Simulation summary

CsGeSbCl6 (P312); GW (G0W0@r2SCAN); theoretical smallest direct gap 5.001 eV
Na6Si2O7 (P2/c), on the lattice of Ag6Si2O7; AM05; theoretical smallest direct gap 3.406 eV
NaLiMnS2 (Cm); PET-OMat-S (machine-learned potential); bulk modulus 37 GPa
rhombohedral GaInSSe (No. 160), -0.8% (0001) biaxial strain; CHGNet 0.3.0+D3(BJ) (machine-learned potential); volume 24.3 Å³ per atom
tetragonal AlCrAc2O6 (No. 123); CHGNet 0.3.0 (machine-learned potential) (remark: not the ground state; without LO-TO splitting); highest zone-center phonon 650 cm⁻¹
hexagonal Zn2Mo2C (No. 194); DFT (PBEsol); formation energy 0.05 eV per atom
rhombohedral MnCdTe2 (No. 160); DFT (PBEsol) (remark: not the ground state; without LO-TO splitting); highest zone-center phonon 187 cm⁻¹
PdCu5 (P-62m); WC; density of states within about 0.2 eV of the Fermi level 0.350 states/eV per atom
orthorhombic Ga2Ca2O5 (No. 46), -2.4% uniaxial strain parallel to [010]; DFT (PBEsol); onset of strong absorption (10 per μm) 4.332 eV; reflectance at 589 nm 12.19 %; refractive index at 589 nm 2.073; extinction coefficient at 589 nm 0.000; refractive index at 193 nm 2.402; extinction coefficient at 193 nm 0.756
tetragonal BiBaSe2F (No. 129), uniaxial [110] strain of +1.5%, laterally clamped; DFT (PBEsol); electron effective mass 0.14 electron masses
rhombohedral Se (R-3); vdW-DF3-opt2; volume 26.0 Å³ per atom; vs measured: volume = 27.51 Å³/atom (diffraction)
tetragonal uranium dibismuthide (UBi2) (No. 129); hybrid DFT (HSE06) (remark: not the ground state); volume 30.1 Å³ per atom; vs measured: volume = 29.33 Å³/atom (diffraction)
orthorhombic Cu2Sr3O5 (No. 71); LAK; density of states within about 0.2 eV of the Fermi level 0.221 states/eV per atom
monoclinic PS2 (No. 5); HSE06+D3; theoretical smallest direct gap 3.240 eV
β-HgS (F-43m), -0.75% biaxial strain in the (001) plane; Stillinger-Weber (force field); energy relative to the unstrained cell 0.719 meV/atom; mean in-plane stress, positive in tension -0.614 GPa
tetragonal HgCdTl4Si2Se8 (No. 111); DFT (PBEsol); hole mass (harmonic mean over directions) 0.588 m_e; shear modulus (Hill average) 11.68 GPa; Young's modulus (Hill average) 31.11 GPa; elastic constant C11 44.76 GPa; elastic constant C12 21.69 GPa
orthorhombic Sc4Cu4Se7S (No. 44); DFT (r2SCAN); volume 23.8 Å³ per atom
monoclinic iron monosilicide (FeSi) (No. 14); PBEsol+DMFT; largest lasting moment of a d shell in the paramagnet 0.437 μB; largest instantaneous moment of a d shell 1.683 μB; mass enhancement of the quasiparticles 1.567
Sc4GaN5 (I4/m); MACE-MPA-0 (machine-learned potential) (remark: without LO-TO splitting); highest zone-center phonon 552 cm⁻¹
B2 RuV (No. 221), initialized in the P4/mmm phase; DFT (r2SCAN); bulk modulus 273 GPa
tetragonal Cu2AgPSe4 (No. 121); DFT (LDA); volume 21.3 Å³ per atom
monoclinic ordered Sn2.5Si0.5C2 (No. 8); hybrid DFT (HSE06); density of states within about 0.2 eV of the Fermi level 0.106 states/eV per atom
tetragonal Co3Ir2 (No. 139); vdW-DF-cx; magnetic moment 0.91 μB per atom
Sc2CrNi9 (P4/mmm); PBEsol+DMFT; largest lasting moment of a d shell in the paramagnet 1.676 μB; largest instantaneous moment of a d shell 2.608 μB; mass enhancement of the quasiparticles 2.309